{"formula": "MnP-type NiGe", "case": "(001) plane strained biaxially by +2%", "expt.": "unstrained NiGe (Pnma): volume = 13.40 Å³/atom (diffraction)", "xc": "DFT (PBEsol)", "cell volume per atom [A^3/atom]": 13}
{"formula": "CrSmS₃", "sg": "No. 62", "xc": "DFT (PBE)", "E_form [eV/atom]": -1.7}
{"formula": "WTaS₄", "sg": "No. 164", "case": "(0001) plane strained biaxially by +1.2%", "xc": "PBE+D3(BJ)", "a-axis lattice constant [Å]": 3.266, "lattice parameter c [Å]": 24.02, "crystallographic density D_x [g/cm3]": 7.380, "mean NN distance [Å]": 2.444, "minimum first-shell distance around S [Å]": 2.430, "maximum first-shell S–neighbour separation r_max [Å]": 2.461}
{"formula": "ReO3-type ScF₃", "xc": "DFT (PBE)", "ε(0)": 8}
{"formula": "CoFeSi₄", "sg": "No. 166", "case": "under 15 GPa", "xc": "DFT (PBEsol)", "relative volume variation [%]": -6.517}
{"formula": "In2GaP3", "sg": "Imm2", "case": "-1.6% uniaxial strain along [010]", "xc": "PBEsol+D3", "cell volume per atom [A^3/atom]": 23}
{"formula": "Ti3Mo3Al2C4", "sg": "P-3m1", "case": "at 8 GPa", "xc": "PET-OMat-S (machine-learned potential)", "cell volume per atom [A^3/atom]": 12}
{"formula": "PdPt2Co3O6", "sg": "C2/m", "case": "at 4 GPa", "xc": "r2SCAN meta-GGA", "maximum first-shell Co–neighbour separation r_max [Å]": 1.891, "relative volume variation [%]": -1.563}
{"formula": "Ga₃AlLi₄O₈", "sg": "No. 1", "case": "(001) plane strained biaxially by -2.4%", "xc": "PET-OMAD-S+D3(BJ) (machine-learned potential)", "cell volume per atom [A^3/atom]": 10}
{"formula": "PdCsCl₃", "sg": "No. 194", "case": "constrained to the CsCuCl₃ lattice", "xc": "DFT (PBE)", "calculated VBM–CBM gap [eV]": 0.0}
{"formula": "AlGaSb₂", "sg": "No. 115", "xc": "MACE-MPA-0 (machine-learned potential)", "elastic stiffness constant C44 [GPa]": 34.68}
{"formula": "Rb₂FCl", "sg": "No. 123", "xc": "DFT-LDA", "cell volume per atom [A^3/atom]": 28}
{"formula": "SnCdSb₂", "sg": "No. 156", "case": "+1% [0001] uniaxial strain", "xc": "PBE+rVV10L", "calculated VBM–CBM gap [eV]": 0.0}
{"formula": "WTaS₂Se₂", "sg": "No. 187", "xc": "PBE+D3(BJ)", "a-axis lattice constant [Å]": 3.283, "lattice parameter c [Å]": 12.41, "crystallographic density D_x [g/cm3]": 8.407, "mean NN distance [Å]": 2.502}
{"formula": "Cu2GaAlS4", "sg": "I-4", "case": "+2.25% biaxial strain in the (001) plane, other dimensions held", "xc": "DFT (PBE)", "mean NN distance [Å]": 2.334, "minimum first-shell distance around S [Å]": 2.314}
{"formula": "wurtzite CdS", "sg": "No. 186", "expt.": "volume = 25.12 Å³/atom (diffraction)", "xc": "Stillinger-Weber (force field)", "cell volume per atom [A^3/atom]": 25}
{"formula": "InGa3Se2S2", "sg": "P3m1", "xc": "DFT-LDA", "hole effective mass m_h* harmonically averaged over directions [m0]": 0.222}
{"formula": "Al₅InN₆", "sg": "No. 156", "xc": "DFT-LDA", "average electron effective mass [m0]": 0.40}
{"formula": "V₂InLaO₈", "sg": "No. 119", "xc": "r2SCAN meta-GGA", "average electron effective mass [m0]": 1.87}
{"formula": "Sn4GeSi3", "sg": "Pmm2", "case": "+2.4% biaxial strain in the (010) plane", "xc": "r2SCAN meta-GGA", "a-axis lattice constant [Å]": 4.344, "unit-cell parameter b [Å]": 4.226, "lattice parameter c [Å]": 12.39, "crystallographic density D_x [g/cm3]": 4.611, "mean NN distance [Å]": 2.601, "minimum first-shell distance around Sn [Å]": 2.619}
{"formula": "BaSnZrTiO6", "sg": "F-43m", "xc": "MACE-MPA-0 (machine-learned potential)", "minimum optical phonon frequency ω_min at the Γ point (imaginary modes negative) [cm^-1]": -149.4}
{"formula": "HfAl₂BaO₆", "sg": "No. 123", "case": "under 1.5 GPa", "xc": "DFT (PBE)", "calculated minimum direct band gap [eV]": 2.552}
{"formula": "LiRbSe", "sg": "No. 216", "xc": "DFT (PBE)", "remark": "doubtful", "hole effective mass m_h* harmonically averaged over directions [m0]": 2.529}
{"formula": "C", "case": "sheet, +2% uniaxial strain in its plane, at right angles to a shortest lattice vector", "xc": "non-SCC DFTB+LJ (tight binding)", "minimum optical phonon frequency ω_min at the Γ point (imaginary modes negative) [cm^-1]": 839.9}
{"formula": "Ge3Si3N8", "sg": "R3", "case": "-3.6% uniaxial strain along [0001]", "xc": "DFT (PBEsol)", "a-axis lattice constant [Å]": 9.443, "lattice parameter c [Å]": 5.549, "crystallographic density D_x [g/cm3]": 4.815, "mean NN distance [Å]": 1.756, "minimum first-shell distance around Ge [Å]": 1.808, "maximum first-shell Ge–neighbour separation r_max [Å]": 1.839}
{"formula": "CdSO₄", "sg": "No. 82", "xc": "DFT (PBEsol)", "average electron effective mass [m0]": 0.66}
{"formula": "IrRu₃", "sg": "No. 25", "xc": "vdW-DF2", "mean density of states in a window of roughly ±0.2 eV centred on E_F [states/eV per atom]": 1.013}
{"formula": "NbTiO₄", "sg": "No. 65", "xc": "DFT-LDA", "mean density of states in a window of roughly ±0.2 eV centred on E_F [states/eV per atom]": 0.561}
{"formula": "CoRh2O4", "sg": "Fd-3m", "xc": "MACE-MPA-0 (machine-learned potential)", "cell volume per atom [A^3/atom]": 11}
{"formula": "HfSSe", "sg": "P3m1", "case": "+1.5% shear strain between [0001] and [1-100]", "xc": "PBE+D3(BJ)", "minimum optical phonon frequency ω_min at the Γ point (imaginary modes negative) [cm^-1]": 107.8}
{"formula": "ZrHfSr₂O₆", "sg": "No. 225", "xc": "SevenNet-0 (machine-learned potential)", "E_form [eV/atom]": -3.3}
{"formula": "NiIBr", "case": "two-dimensional crystal", "xc": "DFT (PBEsol)", "remark": "doubtful", "E_vac − E_CBM [eV]": 4.7}